Calculated properties

Calculations on ordered Al0.5Ga0.5P0.25Sb0.75 in Amm2 (at 1.5 GPa) with PW91 yield an average volume per atom of 27 A^3/atom. Calculations on CdPb3Te4 in Imma with LDA yield an average volume per atom of 31 A^3/atom. Measurements on TiSi2 (Fddd) find a volume of 14.14 Å³/atom (diffraction). Calculations on C54-titanium disilicide with PBE yield an average volume per atom of 14 A^3/atom. Calculations on BaBiNaNbO6 in F-43m with CHGNet 0.3.0 (machine-learned potential) yield an average volume per atom of 15 A^3/atom. Calculations on GaAlSb2 in P-4m2 with CHGNet 0.3.0 (machine-learned potential) yield an average volume per atom of 30 A^3/atom. With PBE+U, we obtain for ordered Ba0.5Sr0.5TiO3 in Pm (at 2 GPa) (remark: doubtful) an average volume per atom of 13 A^3/atom. Calculations on NbBGe2 in R3m with PBEsol yield an average volume per atom of 15 A^3/atom. Measurements on LaTaO4 (Cmc21) find a volume of 13.63 Å³/atom (diffraction). With PBE, we obtain for lanthanum tantalate in Cmmm an average volume per atom of 15 A^3/atom. Calculations on BaPd2As2 in C2/m with PBE yield an average volume per atom of 22 A^3/atom. Calculations on ordered Ge0.5Si0.5O2 in Cmmm (+1.5% uniaxial strain along [100]) with PBE yield an average volume per atom of 9 A^3/atom. Calculations on AlCo4Ti in F-43m with PBE yield an average volume per atom of 12 A^3/atom. With PBE, we obtain for MgZnGa4O8 in F-43m (+1.2% biaxial strain in the (110) plane) an average volume per atom of 11 A^3/atom. Calculations on NiIn2SnO6 in P-6m2 with PBEsol yield an average volume per atom of 12 A^3/atom. With PBEsol, we obtain for Cd3O4Sn in P3m1 an average volume per atom of 17 A^3/atom. With PBE, we obtain for Hf3Zr3TiN7 in I4mm (-3.6% biaxial strain in the (100) plane) an average volume per atom of 11 A^3/atom. Calculations on O4TiV in Cmmm (+4.5% uniaxial strain along [001]) with PBE yield an average volume per atom of 10 A^3/atom. Calculations on CdHg5S6 in Pm with AM05 yield an average volume per atom of 26 A^3/atom. Calculations on GaAl4N5 in R3m with LDA yield an average volume per atom of 10 A^3/atom. Measurements on CuO2 (Fmmm) find a volume of 18.93 Å³/atom (diffraction). Calculations on copper peroxide in Cmcm with PBE yield an average volume per atom of 10 A^3/atom. Calculations on ordered Sn0.5Ge0.5O2 in P-421m with LAK yield an average volume per atom of 11 A^3/atom. Calculations on LuInGa2O6 in P-3m1 with PBE yield an average volume per atom of 12 A^3/atom. Calculations on KNaVF5 in Cmcm with PBE+U yield an average volume per atom of 16 A^3/atom. Experimentally, unstrained Bi2O5Se (Aem2) has a volume of 15.91 Å³/atom (293 K, diffraction). With PBE+D3(BJ), we obtain for α-Bi2O5Se in Aem2 (+1.5% uniaxial strain along [001]) an average volume per atom of 16 A^3/atom. With PBE, we obtain for CoIrRu in Imm2 (-1.6% uniaxial strain along [001]) an average volume per atom of 13 A^3/atom. With vdW-DF-C09, we obtain for Li2O6PSb in R-3 an average volume per atom of 9 A^3/atom. Calculations on Sr2HfTiO6 in P4/mmm (at 5 GPa) with PET-OMat-S (machine-learned potential) yield an average volume per atom of 13 A^3/atom. Calculations on Sc3GaAlN5 in I4mm (+0.75% biaxial strain in the (001) plane) with MACE-MPA-0+D3(BJ) (machine-learned potential) yield an average volume per atom of 11 A^3/atom. In experiments on unstrained In6Se7 (P21), the volume is 25.55 Å³/atom (diffraction). With r2SCAN, we obtain for In6Se7 in P21/m (-2% uniaxial strain along [100]) an average volume per atom of 26 A^3/atom. Experimentally, Li3NbO4 (C2/m) has a volume of 9.48 Å³/atom (300 K, diffraction). With PET-OMat-S+D3(BJ) (machine-learned potential), we obtain for Li3NbO4 in Pnma an average volume per atom of 11 A^3/atom. Calculations on BiFeAl2O6 in R3 with PBEsol (remark: not the ground state) yield an average volume per atom of 10 A^3/atom. With rev-vdW-DF2, we obtain for B7InN8 in Cmm2 an average volume per atom of 10 A^3/atom. Experiment gives unstrained CdSO4 (Pmn21) a volume of 12.12 Å³/atom (diffraction). With PET-OMAD-S (machine-learned potential), we obtain for alpha-cadmium sulphate (+1.5% biaxial strain in the (001) plane) an average volume per atom of 13 A^3/atom.